Calculated properties

Compound  Space group  Case  experiment  Method  Remark  Result
C3 Nb1 Ta2(101̄1)  P6̄2m  5.0 Å thin film  -  PBEsol  -  mean distance to the nearest neighbour 2.032 Å; distance between the film's outermost nuclei 4.245 Å; shortest distance between two atoms 1.990 Å
Co1 Fe1 Mn1 Ni1  P4mm  -  -  PBEsol  -  density of states within about 0.2 eV of the Fermi level 0.837 states/eV per atom; mean Fermi velocity 2.605 10⁵ m/s; spin polarisation near the Fermi level -62.07 %; largest spin moment on one atom 3.360 μB
Al1 In6  C2/m  -  -  PBE  -  lowest optical phonon at the zone centre (negative if imaginary) 26.92 cm⁻¹
Br2 Na4 O1(001)  I4/mmm  21.8 Å thin film  -  PBE  -  electron affinity 1.85 eV
ordered PtGe₀.₅Si₀.₅(010)  P2₁/m  7.3 Å thin film  -  revPBE  doubtful: it includes the strain energy of another functional's geometry  surface energy 1.12 J/m²
graphite (C)  P6₃/mmc  substitutional Li (site 1 of 2), 3.57% Li-doped  -  LDA  doubtful: the cell's symmetry or starting geometry may have kept it from a lower structure  net spin moment of the cell 3 μB; largest spin moment on one atom 0.262 μB
In6As5Sb  Cm  (010) surface, 13.1 Å film  -  RPBE+D3  -  ionization potential 4.63 eV
YSc2N3  Immm  -  -  PBEsol  -  energy of formation -1.97 eV per atom
C1 Ge3  -  (112̄0)-oriented film, roughly 7 angstroms thick  -  PW91  -  ionization potential 4.13 eV
2H-WS2  P63/mmc  sheet, 4 layers  WS2 (R3m): electron affinity = 3.62 eV (film, 1 layer, inverse photoemission with UPS)  vdW-DF-cx  -  electron affinity 4.18 eV
Ge2IBr3  -  sheet  -  PBEsol  -  electron affinity 4.09 eV
Cd1 Hf1  -  (110)-oriented film, ~9 Å slab cut parallel to the {100} planes of the cubic parent structure  -  PBE  -  work function 3.73 eV